According to LDA, tetragonal FeV₂Si₂ (P4/mbm) has an average DOS within approximately ±0.2 eV of the Fermi level of 0.755 states/eV per atom, a spin polarization near E_F of -24.46 % and a largest local spin magnetic moment μ_spin of 1.257 μ_B.
At the DD-r2SCANH level, tetragonal Ca₂GaNbO₆ (I4/m) (at the lattice parameters of Sr₂GaNbO₆) shows a computed smallest valence-to-conduction band gap at the same k-point of 5.823 eV.
At the PBEsol level, Cs2Li2RhO4 (Immm) shows a mean atomic volume of 15.7 Å³/atom.
At the LC-ωPBE level, monoclinic SiSSe (P2₁/c) shows a computed electronic band gap of 8.87 eV.
At the MS0 level, trigonal V₅Mo (P3̄m1) shows a mean atomic volume of 13.6 Å³/atom.
At the PBEsol level, In2Cu2Sn3 (I4/mmm) shows a computed electronic band gap of 0.00 eV.
At the PBEsol level, NiAs-type IrSn (under 6 GPa) shows a mean atomic volume of 18.5 Å³/atom. When IrSn (P63/mmc) at ambient pressure is measured, the volume is 19.05 Å³/atom (diffraction).
At the LDA level, tetragonal FePtPdNi₅ (P4/mmm) shows a heat of formation of -0.02 eV per atom.
According to BEEF-vdW, hexagonal MoP (P6₃/mmc) has an average DOS within approximately ±0.4 eV of the Fermi level of 0.448 states/eV per atom.
At the SevenNet-l3i5 (machine-learned potential) level, HgMg7S6Se2 (P3m1) shows a C44 of 15.09 GPa, a ν_VRH of 0.346, a speed of sound (longitudinal, polycrystalline) of 4.959 km/s, a polycrystalline transverse sound velocity of 2.404 km/s and an elastic-constant Debye temperature T_D of 276.7 K.
According to PBEsol, AgCu2In4 (R-3m) has a minimum optical phonon frequency ω_min at the Γ point (imaginary modes negative) of 62.53 cm-1.
At the r2SCAN level, Ru2VO6 (P42/mnm) shows a C33 of 337.1 GPa, a C44 of 129.7 GPa, a ν_VRH of 0.335, a speed of sound (longitudinal, polycrystalline) of 8.091 km/s, a polycrystalline transverse sound velocity of 4.029 km/s and an elastic-constant Debye temperature T_D of 621.8 K.
At the SevenNet-0 (machine-learned potential) level, rhombohedral BaCaPBr (R3̄m) shows a heat of formation of -1.58 eV per atom.
At the r2SCAN+D3(BJ) level, orthorhombic ordered ZrI₂.₅Br₀.₅ (Amm2) shows a bulk modulus of 12 GPa.
At the MS1 level, cubic ZnCuAl₄O₈ (F4̄3m) (under 8 GPa) shows a mean atomic volume of 9.2 Å³/atom.
At the r2SCAN level, monoclinic OsRuFe₂P₄ (Pm) (remark: doubtful) shows a net magnetic moment μ of 0.04 μB per atom.
At the PBEsol+DMFT level, orthorhombic LaCoH₅ (Immm) shows a largest screened d-shell local moment in the paramagnetic phase of 0.222 μ_B, a largest instantaneous d-electron local moment of 1.312 μ_B and a quasiparticle mass renormalization of 1.517.
According to AM05, tetragonal In₂GeO₂ (I4/mmm) has an average DOS within approximately ±0.2 eV of the Fermi level of 0.463 states/eV per atom.
At the SevenNet-0+D3(BJ) (machine-learned potential) level, BaSrCuAsO (Cm) shows a VRH shear modulus G of 23.81 GPa, a Young's modulus E in the Hill approximation of 60.84 GPa, a maximum phonon frequency at Γ (simulation cell) of 384.2 cm-1, a ν_VRH of 0.278, a speed of sound (longitudinal, polycrystalline) of 3.703 km/s and a polycrystalline transverse sound velocity of 2.054 km/s.
According to PBEsol, monoclinic NbTe₂ (C2/m) ([010] axis strained uniaxially by +2.25%) has a mean atomic volume of 25.5 Å³/atom. When unstrained NbTe2 (C2/m) is measured, the volume is 26.20 Å³/atom (diffraction).
At the MACE-MPA-0 (machine-learned potential) level, 4H-Ag (P6₃/mmc) shows a mean atomic volume of 18.0 Å³/atom. Experiment gives Ag (P63/mmc) a volume of 18.04 Å³/atom (diffraction).
At the HSE06+D3(BJ) level, monoclinic C₂H₄N₂Te₂ (P2₁/c) (remark: doubtful: it includes the strain energy of another functional's geometry) shows a heat of formation of 0.28 eV per atom.
At the HSE06+D3(BJ) level, tetragonal ordered Si₀.₇₅Ge₀.₂₅S₂ (I4̄2m) shows a computed electronic band gap of 2.41 eV.
At the CAM-B3LYP level, rhombohedral Ca₂BiI (R3̄m) (at the lattice parameters of Sr₂BiI) shows a computed smallest valence-to-conduction band gap at the same k-point of 4.252 eV.